compound, space group, case, method, remark, result, experimental value
iron telluride FeTe, -, 2D sheet, HSE06, -, calculated band gap 0.0 eV, -
CuAl intermetallic, "P-6m2, hexagonal", -, rVV10, without LO-TO splitting, highest zone-center phonon frequency 308 cm⁻¹, -
SnHfSrPbO6, "Pmmm, orthorhombic", under an applied pressure of 3 GPa, PBE, -, calculated band gap 3.4 eV, -
beryllium mercury zinc telluride BeHg2ZnTe4, "Pmm2, orthorhombic", -, SevenNet-0 (machine-learned potential), -, volume 31 Å³ per atom, -
ordered Mg0.5Hg0.5Cl2, "P-4m2, tetragonal", under an applied pressure of 4 GPa, PBEsol+D3(BJ), -, calculated band gap 2.0 eV, -
LiAg2Al intermetallic, "Fm-3m, cubic", -, PBE+D3, -, volume 15 Å³ per atom, volume 15.74 Å³/atom (diffraction)
Eu3Co6Al2 intermetallic, "Im-3m, cubic", -, PBE+U, -, net magnetic moment 1.4 μB per atom, -
GdCu4Al8 intermetallic, "I4/mmm, tetragonal", -, PBE+U, -, volume 15 Å³ per atom, -
Cu2NiSn intermetallic, "F-43m, cubic", -, PET-OMat-S (machine-learned potential), without LO-TO splitting, highest zone-center phonon frequency 200 cm⁻¹, -
ordered Ta0.5Nb0.5Al3, "C2/m, monoclinic", -, r2SCAN, -, density of states within about 0.4 eV of the Fermi level 0.137 states/eV per atom, -
gallium aluminum selenide GaAlSe3, "R-3, rhombohedral", -, MACE-MPA-0 (machine-learned potential), -, elastic constant C11 82.02 GPa; elastic constant C12 73.35 GPa; elastic constant C13 19.77 GPa; elastic constant C33 56.70 GPa; elastic constant C44 -12.74 GPa, -
AlB3N4, "Imm2, orthorhombic", -, PBE+D3(BJ), -, longest distance from N to its first shell of neighbours 1.569 Å, -
L12-ordered PtFe3, -, "+2% [001] uniaxial strain, lateral dimensions fixed", TPSS, -, density of states within about 0.2 eV of the Fermi level 1.050 states/eV per atom; spin polarisation near the Fermi level -58.54 %; largest spin moment on one atom 2.695 μB, unstrained PtFe3 (Pm-3m): ordered moment 2.7 μB (for Fe)
O3-CoNaO2, "R-3m, rhombohedral", -, PBEsol, doubtful, mean electron effective mass 1.06 electron masses, -
Fe2Pd intermetallic, "P-6m2, hexagonal", -, PBEsol, -, formation energy 0.1 eV per atom, -
B3 AlAs, -, +0.75% (001) biaxial strain, GFN1-xTB (tight binding), -, volume 22 Å³ per atom, unstrained AlAs (F-43m): volume 22.67 Å³/atom (diffraction)
Hg6SSe5, "P3m1, trigonal", fixed Cd6SSe5 cell, PET-MAD-S 1.6 (machine-learned potential), -, bulk modulus 56 GPa, -
Hf3SiO8, "P2/m, monoclinic", under an applied pressure of 3 GPa, PBEsol, -, mean electron effective mass 0.61 electron masses, -
manganese tungsten antimonide MnWSb2, "P-3m1, trigonal", fixed VWSb2 cell, PBE, -, calculated band gap 0.0 eV, -
Ga2SeS, P-6m2, -, revPBE+D3(BJ), -, volume 22 Å³ per atom, -
AgIn intermetallic, "C2/m, monoclinic", -, PBEsol, -, lowest optical phonon at the zone centre (negative if imaginary) 66.14 cm⁻¹, -
strontium selenide SrSe, "Fm-3m, cubic", sheared by +1.2% between the [001] and [110] axes, LDA, -, static dielectric constant 11, unstrained SrSe (Fm-3m): static permittivity 8.5
indium telluride InTe, -, 2D sheet, WC, -, calculated smallest direct gap 1.698 eV, -
SnSi3C2Ge2, "Pm, monoclinic", -, optB88-vdW, -, volume 16 Å³ per atom, -